Simulation summary

Mg₂Cd₃S₃Te₂ (space group R3m) (uniaxial strain ε = +0.8% along [112̄0]) was studied in PET-OMat-S+D3(BJ) (machine-learned potential), where its energy relative to the unstrained cell equals 0.207 meV/atom and its uniaxial stress, positive in tension equals 0.307 GPa.
ZrIr₂Ga (space group I4/mmm) was studied in HSE06, where its volume equals 16 Å³ per atom.
Within HSEsol, Mg₂SeTe (space group R3̄m) ((0001) biaxial strain, ε = -2.4%) is found to have a calculated band gap of 0.9 eV.
Experimentally, Bi2OS2 (P4/nmm) has an optical gap of 0.99 eV (from a Tauc plot that assumes a direct transition, at an unstated temperature, by diffuse reflectance, on a powder). Within HSE06+D3, Bi₂OS₂ (space group P4/nmm) ((110) biaxial strain, ε = -3%) is found to have a calculated band gap of 1.0 eV.
V₂MoO₈ (space group Cmm2) (uniaxial strain ε = +1% along [100]) was studied in PBEsol (remark: without LO-TO splitting), where its highest zone-center phonon equals 964 cm⁻¹.
Within PBEsol+SOC, Sr2Mg2SiGe (space group Pmc21) is found to have a calculated band gap of 0.0 eV.
Within B1WC, Cd2AsP3 (space group C2) (remark: doubtful: it includes the strain energy of another functional's geometry) is found to have an energy of mixing from CdAs2 and CdP2 in the I4122 structure of 11.51 meV/atom.
Within LDA, Cu₂HgGeTe₂SSe (space group Cm) (uniaxial strain ε = -2.4% along [001]) is found to have a volume of 24 Å³ per atom.